Simulation summary

compound & symmetry & system & method & remark & result & lab value \\
\hline
Sr₃Nb₂S₇ & C2/m & at 1 GPa & DFT-PBEsol & - & density of states within about 0.4 eV of the Fermi energy 0.269 states/eV per atom & - \\
PrLaAl₂Si₂ & Imm2 & - & DFT-PBE & - & density of states within about 0.2 eV of the Fermi energy 1.205 states/eV per atom; near-EF spin polarization 75.72 %; largest local spin magnetic moment μ_spin 2.033 μ_B & - \\
ZrTaSe₂Te₂ & Cm & - & PBE+D3(BJ) & - & crystallographic density Dx 7.717 g/cm3; average nearest-neighbor distance 2.693 Å; unit-cell parameter a 26.29 Å; b-axis length 3.592 Å; c-axis length 6.437 Å; lattice parameter β (conventional cell) 104.0 deg & - \\
W2NbC3 & P-3m1 & - & DFT-PBE & - & mean atomic volume 10.7 A^3/atom & - \\
In₅P₄Sb & R3m & +2% biaxial strain in the (11-20) plane & DFT-PBEsol & - & mean atomic volume 27.8 A^3/atom & - \\
cubic RbPbI₃ & - & - & PBE+D3 & - & hole effective mass (harmonic mean over directions) 0.122 m0 & - \\
HfWTi₂O₈ & Cmmm & - & DFT-PBEsol & doubtful & mean atomic volume 11.1 A^3/atom & - \\
hexagonal BN & - & - & rVV10 & - & mean atomic volume 9.1 A^3/atom & volume 9.04 Å³/atom (diffraction) \\
Pb₂HfTiO₆ & Pmm2 & -1% biaxial strain in the (001) plane & DFT-PBE & - & strain energy per atom 1.314 meV per atom; mean biaxial stress (tension positive) -1.414 GPa & - \\
Ti2TaCo6Al3 & Pmm2 & +1.5% biaxial strain in the (001) plane & EAM (force field) & - & strain energy per atom 2.252 meV per atom; mean biaxial stress (tension positive) 1.669 GPa & - \\
GeSnO4 & P-421m & - & DFT-PBEsol & - & hole effective mass (harmonic mean over directions) 1.413 m0 & - \\
AgAl & P6̄m2 & +2.4% uniaxial strain along [0001] & SevenNet-0 (machine-learned potential) & - & mean atomic volume 17.1 A^3/atom & unstrained AgAl (R-3m): volume 17.18 Å³/atom (diffraction) \\
PtNiGeSi & Pmn2₁ & +1.6% uniaxial strain along [001], other dimensions held & DFT-PBEsol & - & average nearest-neighbor distance 2.411 Å; distance from germanium to the closest atom in its first coordination shell 2.436 Å; distance from Ge to its farthest first-shell neighbor 2.833 Å & - \\
brownmillerite-type Sr₂Fe₂O₅ & Ima2 & spins ferromagnetic & DFT-PBEsol & - & mean atomic volume 12.9 A^3/atom & Sr2Fe2O5 (Ima2): volume 13.57 Å³/atom (diffraction) \\
PbSiSe₃ & R3m & - & rev-vdW-DF2 & without LO-TO splitting & highest optical phonon frequency at Γ 412 cm^-1 & - \\
double perovskite Cs₂AgAsCl₆ & Fm3̄m & +2.4% uniaxial strain along [001] & DFT (LDA) & - & calculated bandgap 1.07 eV & - \\
Sn₂ZnO₃ & C2/m & +3% biaxial strain in the (001) plane & HSE06@PBE & - & calculated bandgap 1.97 eV & - \\
W2SeTe3 & P3m1 & at 6 GPa & PBE+D3(BJ) & - & mean atomic volume 21.2 A^3/atom & - \\
SnSeS & P1 & +0.5% biaxial strain in the (001) plane & r2SCAN+D3(BJ) & - & calculated Eg^dir 1.240 eV & - \\
Mn2AsPO6 & - & sheet & HSE03 & not the ground state; doubtful & E_vac − E_VBM 5.88 eV & - \\
HfZr2GeO8 & Pm & - & DFT-HSE06 & - & calculated Eg^dir 5.738 eV & - \\
Ta₂WMoP₄ & Pm & - & PET-OMat-S (machine-learned potential) & - & formation energy -0.62 eV atom⁻¹ & - \\
Ba3PdMnO6 & R-3c & - & PBE+U & - & mean atomic volume 15.9 A^3/atom & - \\
ScInAlN₃ & P3m1 & P3m1 order with 17% unlike pairs & PET-OMAD-S (machine-learned potential) & - & mean atomic volume 10.7 A^3/atom & - \\
GeO & - & 2D sheet & DFT-HSE06 & - & calculated bandgap 3.18 eV & - \\
Au₂ZnHfS₄ & I4̄2m & - & DFT-HSE06 & - & calculated Eg^dir 2.143 eV & - \\
LiNbO2 & P63/mmc & -1% biaxial strain in the (11-20) plane & optB88-vdW & - & calculated Eg^dir 1.625 eV & - \\
MnCo₆Pt & P4/mmm & - & DFT-PBEsol & doubtful & mean atomic volume 11.0 A^3/atom & - \\
Ba₂CaWO₆ & I4/m & - & DFT-r2SCAN & doubtful & CBM effective mass 0.87 m0 & - \\
ZnSnPSb & Pmm2 & - & DFT-r2SCAN & - & formation energy -0.12 eV atom⁻¹ & - \\
AgGaTeSe & Pm & - & DFT-PBEsol & - & crystallographic density Dx 7.187 g/cm3; average nearest-neighbor distance 2.653 Å; unit-cell parameter a 4.078 Å; b-axis length 3.986 Å; c-axis length 10.92 Å; lattice parameter β (conventional cell) 90.45 deg & - \\
YSc₂N₃ & P4/mmm & -1.5% biaxial strain in the (100) plane & PET-MAD-S 1.6 (machine-learned potential) & - & strain energy per atom 7.326 meV per atom; mean biaxial stress (tension positive) -6.384 GPa & - \\